Calculated properties

## TiPt2Se5Te (space group Cm, monoclinic)
HSE06+D3(BJ) results
calculated bandgap: 0.55 eV

## Sc3Os2Au (space group P4/mmm, tetragonal)
r2SCAN meta-GGA results
calculated bandgap: 0.00 eV

## Nb3WMo4 (space group P4/mmm, tetragonal)
rMS-RPBEl results
calculated bandgap: 0.00 eV

## GaAsS3Se (space group P1, triclinic)
DD-RSH-CAM results
calculated bandgap: 2.97 eV

## GeSi3 (space group P3m1, trigonal), biaxially strained by +1.2% in the (0001) plane
GFN1-xTB (tight binding) results
calculated bandgap: 0.39 eV

## CdCN2 (space group R-3m, rhombohedral), biaxially strained by +1.6% in the (11-20) plane
HSE06 hybrid DFT results
calculated bandgap: 3.50 eV

## La2YLuO6 (space group P-6m2)
PBE0 results
calculated bandgap: 3.92 eV

## SO2 (space group P1, triclinic)
N12-SX results
calculated bandgap: 4.51 eV

## K2WO4 (space group Fd-3m, cubic)
GGA-PBEsol results
calculated bandgap: 4.85 eV

## rock-salt SnS (space group Fm-3m)
r2SCAN meta-GGA results
remark: doubtful: the cell's symmetry or starting geometry may have kept it from a lower structure
calculated bandgap: 0.00 eV
measured: SnS (orthorhombic (GeS-type, Pnma)): band gap = 1.16 eV (single crystal, 20 K, x-polarised optical absorption)

## Ba2TiS2Te2 (space group I4/mmm, tetragonal)
HSE06 hybrid DFT results
calculated bandgap: 0.00 eV

## LaTiPt2Zn (space group I-4m2), +2.25% biaxial strain in the (100) plane
OFR2 results
calculated bandgap: 0.00 eV